DFT results

When manganese selenide in I$\bar{4}$m2, tetragonal (ε$_{biax}$ = -3.6% in the (110) plane) is calculated with revPBE, the largest on-site spin moment is 4.061 μB.
When Cu$_2$Cr$_3$SbO$_8$ in R$\bar{3}$m, rhombohedral is calculated with PBE+U, the largest on-site spin moment is 3.020 μB.
We ran r²SCAN0 on rutile-type vanadium(II) fluoride ((001) biaxial strain, ε$_∥$ = +1%, ε$_⊥$ = 0) and found that its largest on-site spin moment is 2.739 μB.
We ran DFT (PBEsol) on NaCoZr$_2$F$_{11}$ in C2/m, monoclinic (uniaxial strain ∥ [010]: +2%) and found that its largest on-site spin moment is 2.561 μB and its longitudinal stress in uniaxial tension (+) or compression (−) is 2.397 GPa.
We ran DFT (PBE) on NiGa2O4 in R3m (+1.5% uniaxial strain along [0001]) and found that its largest on-site spin moment is 1.488 μB, its strain energy per atom is 1.582 meV/atom and its longitudinal stress in uniaxial tension (+) or compression (−) is 3.385 GPa.
When Ag2CdV2O7 in P-421m is calculated with PBE+U, the largest on-site spin moment is 0.000 μB.
When PbFe$_2$TiO$_6$ in R3, rhombohedral (ε$_{biax}$ = -0.5% in the (0001) plane) is calculated with PBE+U, the largest on-site spin moment is 4.108 μB.
We ran PBE+U on EuFe3Al2 in P6/mmm and found that its largest on-site spin moment is 6.730 μB.
We ran DFT (PBEsol) on manganese disulfide in Pnnm, orthorhombic (remark: not the ground state) and found that its largest on-site spin moment is 0.921 μB. Experimentally, MnS2 (Pa-3) has an ordered moment of 5 μB (for Mn, 4.2 K).
When MnNi$_9$Si$_2$ in P4/mmm, tetragonal is calculated with DFT (PBE), the largest on-site spin moment is 3.190 μB.
When FePO4 in Cmcm is calculated with revTPSS, the largest on-site spin moment is 4.078 μB. Experimentally, FePO4 (Pnma) has an ordered moment of 4.15 μB (for Fe, at 2 K, by neutron diffraction, on a powder).
When NaCrVO$_4$ in Pnma, orthorhombic is calculated with DFT (r2SCAN), the largest on-site spin moment is 2.880 μB.
When Bi$_2$FeAlO$_6$ in P4/mmm, tetragonal (pressure: 6 GPa) is calculated with DFT (PBE) (remark: doubtful), the largest on-site spin moment is 2.243 μB.
When H$_4$Pb$_2$CuO$_4$Cl$_2$ in P4mm, tetragonal ((001) biaxial strain, ε$_∥$ = +2%, ε$_⊥$ = 0) is calculated with DFT (PBEsol), the largest on-site spin moment is 0.606 μB, the strain energy per atom is 3.156 meV/atom and the average in-plane normal stress (+ tensile, − compressive) is 2.029 GPa.
When a 2D form of MnBi$_2$Te$_4$ (biaxially strained in plane by +1%) is calculated with DFT (PBE), the largest on-site spin moment is 4.230 μB, the strain energy per atom is 1.263 meV/atom and the average in-plane stress (tensile positive) is 0.918 N/m.
When h-yttrium orthoferrite in P6$_3$/mmc, hexagonal is calculated with DFT (r2SCAN) (remark: not the ground state), the largest on-site spin moment is 4.124 μB.
We ran DFT (PBE) on HfNiB$_4$ in Pbam, orthorhombic and found that its largest on-site spin moment is 0.000 μB.
We ran DFT (PBE) on VTaO$_2$Se$_2$ in Cmmm, orthorhombic and found that its largest on-site spin moment is 1.527 μB.
We ran DFT (PBE) on Ni$_5$In$_2$As in Pbam, orthorhombic and found that its largest on-site spin moment is 0.000 μB.
We ran PBE+U on MnPO4 in Pnma and found that its largest on-site spin moment is 3.900 μB.
We ran PBE+U on KMn4SbO7 in Cmc21 and found that its largest on-site spin moment is 4.550 μB.
When VBi$_4$Al$_7$O$_{18}$ in P2, monoclinic is calculated with PBE+U, the largest on-site spin moment is 1.880 μB.
We ran PBE+U on Ba$_2$Mn$_6$O$_{13}$ in C2/m, monoclinic and found that its largest on-site spin moment is 3.530 μB.
When MnZnAl$_4$Te$_8$ in C2, monoclinic (ε$_{biax}$ = +0.5% in the (001) plane) is calculated with DFT (PBEsol), the largest on-site spin moment is 4.097 μB, the strain energy per atom is 0.244 meV/atom and the average in-plane normal stress (+ tensile, − compressive) is 0.259 GPa.